According to HSE12s, CsRb₃TlBr₅ (P1) has a volume of 43 Å³/atom.

According to DFT (r2SCAN), Mg₂HfO₄ (C2/m) ((100)-plane biaxial strain: -0.75%) has a volume of 13 Å³/atom.

According to MS-PBEl, Cs2NaInH6 (Fm-3m) has a volume of 18 Å³/atom.

According to r2SCAN+D3(BJ)+SOC, NbSn₂ (I4/mcm) has a volume of 22 Å³/atom. In experiments on NbSn2 (Fddd), the volume is 22.19 Å³/atom (diffraction).

At the HSE06+D3(BJ) level, AlGaO₃ (Cmc2₁) shows a volume of 10 Å³/atom.

At the MACE-MPA-0 (machine-learned potential) level, TaVGa (Imma) (-1% biaxial strain in the (100) plane) shows a volume of 15 Å³/atom.

At the AM05 level, Ta2O5 (C2/m) (remark: doubtful: a label or description may not fit the structure that was computed) shows a volume of 18 Å³/atom. When Ta2O5 (Pmmm) is measured, the volume is 12.73 Å³/atom (diffraction).

According to DFT (PBEsol), TiIrRhAl₆ (P4mm) has a volume of 17 Å³/atom.

At the TPSS level, PbS2 (I4/mcm) shows a volume of 24 Å³/atom.

According to DFT (PBEsol), GeS₂ (germanium(IV) sulfide) (P3₁21) ((0001)-plane biaxial strain: +0.75%) has a volume of 23 Å³/atom. Measurements on unstrained GeS2 (I-42d) find a volume of 22.88 Å³/atom (diffraction).

At the rVV10 level, anti-CdI2-type dititanium monoxide shows a volume of 12 Å³/atom.

At the hybrid DFT (HSE06) level, ordered AuInTe₀.₅Se₁.₅ (C2) shows a volume of 29 Å³/atom.

At the r2SCAN+SOC level, W₅Mo (P3̄m1) shows a volume of 16 Å³/atom.

According to optB88-vdW, CuPSe (Pmn2₁) has a volume of 19 Å³/atom.

According to PET-MAD-S 1.6 (machine-learned potential), Hf₂InN (P6₃/mmc) has a volume of 17 Å³/atom.

According to vdW-DF3-opt2, Sr₂MgBN₃ (P4/mmm) has a volume of 16 Å³/atom.

According to r2SCAN+D4, ordered In₀.₅Ga₀.₅SbSe (Pm) has a volume of 32 Å³/atom.

According to DFT (r2SCAN), CdPbGeO₄ (Pmc2₁) has a volume of 14 Å³/atom.

According to PET-OMAD-S (machine-learned potential), GaAlSe₃ (R32) has a volume of 21 Å³/atom.

At the r2SCAN+SOC level, La₂PtAl₃ (R3̄m) shows a volume of 21 Å³/atom.

At the HSEsol level, ordered AlSb₀.₇₅As₀.₂₅ (R3̄m) (under 6 GPa) shows a volume of 20 Å³/atom.

At the DFT (r2SCAN) level, AgAuCd₂Ga₂Te₆ (P1) shows a volume of 32 Å³/atom.

At the DFT (PBEsol) level, SrBiO3 (R-3) shows a volume of 16 Å³/atom. When SrBiO3 (P21/c) is measured, the volume is 15.38 Å³/atom (diffraction).

According to DFT (r2SCAN), Ta3W2Ti (P3m1) has a volume of 17 Å³/atom.